{"compound": "cubic ZrO₂", "space_group": "Fm-3m, #225", "method": "SCAN", "theoretical band gap [eV]": 3.87, "experiment": "band gap = 5.7 eV (cubic)"}
{"compound": "Li₂H₂OS", "space_group": "Pm, #6", "method": "r2SCAN+rVV10", "theoretical band gap [eV]": 3.95}
{"compound": "NbCrN₂", "space_group": "P4/mmm, #123", "method": "revTPSS", "theoretical band gap [eV]": 0.00}
{"compound": "NaIn₅S₈", "space_group": "F-43m, #216", "method": "DFT-PBEsol", "theoretical band gap [eV]": 0.37, "experiment": "NaIn5S8 (phase not stated): band gap = 2.4 eV"}
{"compound": "Mg₃Zn₄S₂Se₅", "space_group": "R3m, #160", "system": "sheared by +2.25% between the [1-100] and [0001] axes", "method": "DFT-PBE", "theoretical band gap [eV]": 1.44}
{"compound": "ScGe₂SbTe₅", "space_group": "P3m1, #156", "system": "(0001) biaxial strain, ε = +2%", "method": "revTPSS", "theoretical band gap [eV]": 0.40}
{"compound": "Hf3Ru3BiAs2", "space_group": "P3", "system": "+4.5% biaxial strain in the (0001) plane, other dimensions held", "method": "DFT-PBEsol", "theoretical band gap [eV]": 0.00}
{"compound": "Ti₂Mo₃Ni", "space_group": "P3m1, #156", "system": "at p = 5 GPa", "method": "DFT-PBEsol", "theoretical band gap [eV]": 0.00}
{"compound": "WPdGe₂", "space_group": "P2₁, #4", "method": "DFT-PBE", "theoretical band gap [eV]": 0.00}
{"compound": "Cd2Hg2S3Te", "space_group": "P3m1", "method": "HSEsol", "remark": "doubtful: the run may have ended in a false, metastable or unconverged electronic or spin state", "theoretical band gap [eV]": 0.17}
{"compound": "elpasolite Cs₂NaInCl₆", "method": "hybrid DFT (HSE06)", "theoretical band gap [eV]": 4.65, "experiment": "optical gap = 4.9 eV (powder, UV-vis absorption)"}
{"compound": "InSbSeTe₂", "system": "isolated sheet, isotropic in-plane strain of +6%", "method": "WC", "theoretical band gap [eV]": 0.32}
{"compound": "4H-ZnSe", "space_group": "P6₃mc, #186", "method": "PBE0@PBE", "theoretical band gap [eV]": 3.17, "experiment": "ZnSe (sphalerite, F-43m): band gap = 2.58 eV (at Γ)"}
{"compound": "Ge₂N₂O", "space_group": "Cmc2₁, #36", "system": "uniaxial strain ε = -1.5% along [001]", "method": "PBE0@PBE", "theoretical band gap [eV]": 5.13}
{"compound": "LaKO₂", "space_group": "P6₃/mmc, #194", "system": "using the SmKO₂ cell parameters", "method": "SCAN", "theoretical band gap [eV]": 1.59}
{"compound": "NbMoAs2", "space_group": "P-6m2", "method": "PBE+SOC", "theoretical band gap [eV]": 0.00}
{"compound": "InAlS₃", "space_group": "Cm, #8", "method": "PBE+D3(BJ)", "theoretical band gap [eV]": 1.06}
{"compound": "TlAsF₆", "space_group": "R-3, #148", "method": "hybrid DFT (HSE06)", "theoretical band gap [eV]": 5.89}
{"compound": "TiMoN₂", "space_group": "P-6m2, #187", "system": "(0001) biaxial strain, ε = +2%", "method": "DFT-PBEsol", "theoretical band gap [eV]": 0.00}
{"compound": "Sc2Nb2CN3", "space_group": "R-3m", "system": "-2% biaxial strain in the (0001) plane", "method": "DFT (LDA)", "theoretical band gap [eV]": 0.00}
{"compound": "ordered GaAs₀.₂₅Sb₀.₇₅", "space_group": "Pmm2, #25", "method": "DFT-PBE", "theoretical band gap [eV]": 0.00, "experiment": "GaAs0.25Sb0.75 (alloy, F-43m): band gap = 0.68 eV (polycrystal, 300 K, optical)"}
{"compound": "La3AgSiS7", "space_group": "P63", "system": "-1.5% biaxial strain in the (0001) plane", "method": "hybrid DFT (HSE06)", "theoretical band gap [eV]": 2.98}
{"compound": "In3GaP4", "space_group": "Amm2", "system": "C2 order", "method": "HSEsol", "theoretical band gap [eV]": 1.36, "experiment": "In0.75Ga0.25P (P63mc): band gap = 1.6 eV (nanostructure, 10 K, photoluminescence assigned to band-to-band emission)"}
{"compound": "WZ AlAs", "system": "(10-10) biaxial strain, ε = +3.6%", "method": "DFT (r2SCAN)", "theoretical band gap [eV]": 1.66, "experiment": "unstrained AlAs (F-43m): band gap = 2.17 eV (298 K)"}
{"compound": "Sb₆STe₈", "system": "isolated sheet, isotropic in-plane strain of +0.8%", "method": "AM05", "theoretical band gap [eV]": 0.55}
{"compound": "VCoSi", "space_group": "F-43m, #216", "system": "(001) biaxial strain, ε = -2%", "method": "r2SCAN0", "remark": "doubtful: the run may have ended in a false, metastable or unconverged electronic or spin state", "theoretical band gap [eV]": 2.10}
{"compound": "IrRh₂Sn", "space_group": "I4/mmm, #139", "system": "uniaxial strain ε = +3.6% along [001]", "method": "DFT (r2SCAN)", "theoretical band gap [eV]": 0.00}
{"compound": "K₂NbBiO₆", "space_group": "Fm-3m, #225", "method": "DFT (r2SCAN)", "theoretical band gap [eV]": 0.76}
{"compound": "ordered AlP₀.₅Sb₀.₅", "space_group": "P-4m2, #115", "system": "uniaxial strain ε = +2.4% along [100]", "method": "hybrid DFT (HSE06)", "theoretical band gap [eV]": 1.09}
{"compound": "Li₃TaO₄", "space_group": "Pmn2₁, #31", "system": "uniaxial strain ε = -0.5% along [001]", "method": "DFT-PBEsol", "theoretical band gap [eV]": 5.23, "experiment": "unstrained Li3TaO4 (alloy, Fm-3m): band gap = 4.65 eV"}
{"compound": "Ga2AlBN4", "space_group": "P-6m2", "method": "DFT-PBEsol", "theoretical band gap [eV]": 1.49}
{"compound": "InNbS₂Se₂", "space_group": "Pm, #6", "system": "uniaxial strain ε = +1.5% along [001]", "method": "revTPSS", "theoretical band gap [eV]": 0.00}